Simulation summary

Co4Mn2GaSi (P4/mmm), 1 + 1 superlattice by PET-OMat-S (machine-learned potential) → atomic volume 11.4 Å³/atom
V2Ru2CoNiPt2 (Pmmm), 2 + 2 superlattice by GGA-PBEsol → atomic volume 12.7 Å³/atom
TaNiPt (Amm2), 1 + 1 superlattice by r²SCAN → atomic volume 14.8 Å³/atom
CrGeO2 (R-3m) by r²SCAN → atomic volume 11.9 Å³/atom
Ba4Sb2Sn2AsP (Pm), 1 + 1 superlattice by GGA-PBEsol → atomic volume 37.1 Å³/atom
Ca2MgBeSb2H2 (P3m1), 3 + 3 superlattice by TM → atomic volume 19.1 Å³/atom
VCrN (P31m), 1 + 1 superlattice by LDA → atomic volume 9.5 Å³/atom
Ag2ScAlO4 (P2/m), 1 + 1 superlattice by MACE-MPA-0 (machine-learned potential) → atomic volume 12.9 Å³/atom
ZnCrN2 (P63mc) by PET-OMat-S (machine-learned potential) → atomic volume 9.3 Å³/atom
NiPdAl (P4/nbm), 2 + 2 superlattice by r²SCAN → atomic volume 13.5 Å³/atom
Pd4Au (Immm) by MACE-MPA-0 (machine-learned potential) → atomic volume 16.0 Å³/atom
MgMnSe2 (P4/mmm), 1 + 1 superlattice by WC (remark: not the ground state) → atomic volume 19.5 Å³/atom
MgLaGa4 (F-43m) by r²SCAN → atomic volume 20.5 Å³/atom
Hf2GaC (R-3m) by r²SCAN → atomic volume 16.1 Å³/atom
LuNiAl2 (Cmcm) by r²SCAN → atomic volume 16.8 Å³/atom
Zn2SiGeP4 (Pm), 1 + 1 superlattice by GGA-PBEsol → atomic volume 19.4 Å³/atom
CaCdP (C2/m) by GGA-PBEsol → atomic volume 23.4 Å³/atom
ordered GaP0.5Sb0.5 (Cm) by r²SCAN → atomic volume 24.3 Å³/atom
NaCuMnSe2 (P3m1) by GGA-PBEsol → atomic volume 20.3 Å³/atom
Mo4IrRhCo2 (P4/mmm), 1 + 1 superlattice by r²SCAN → atomic volume 13.7 Å³/atom
2H-YCuO2 (P63/mmc) by MACE-MPA-0 (machine-learned potential) → atomic volume 15.9 Å³/atom
Zn2CrWN4 (P3m1), 1 + 1 superlattice by WC → atomic volume 9.9 Å³/atom
BaAgS2 (Cmcm) by LDA → atomic volume 24.8 Å³/atom
SnPbBi2O4Cl2 (Amm2) by LAK → atomic volume 20.2 Å³/atom
CoIn2 (I4/mcm) by MACE-MPA-0 (machine-learned potential) → atomic volume 18.9 Å³/atom; vs measured: CoIn2 (Fddd): volume 18.46 Å³/atom (diffraction)
ordered Sc2Sn0.5Ge0.5S (P2/m), 1 + 1 superlattice by GGA-PBEsol → atomic volume 19.3 Å³/atom
TiIr2Cu (P4/mmm) by GGA-PBEsol → atomic volume 13.5 Å³/atom
AgHgAl2O4 (P-6m2) by GGA-PBEsol → atomic volume 11.6 Å³/atom
ordered Zr1.5Ti1.5Sn (P-6m2), 1 + 1 superlattice by BEEF-vdW → atomic volume 20.4 Å³/atom
Hf3Zr3Pt4Ni2 (P-1), 2 + 2 superlattice by GGA-PBEsol → atomic volume 17.7 Å³/atom
antiperovskite Sr3SnO (Pm-3m) by r2SCAN+rVV10 → atomic volume 26.9 Å³/atom
BaC2 (C2/m) by rMS-RPBEl → atomic volume 24.2 Å³/atom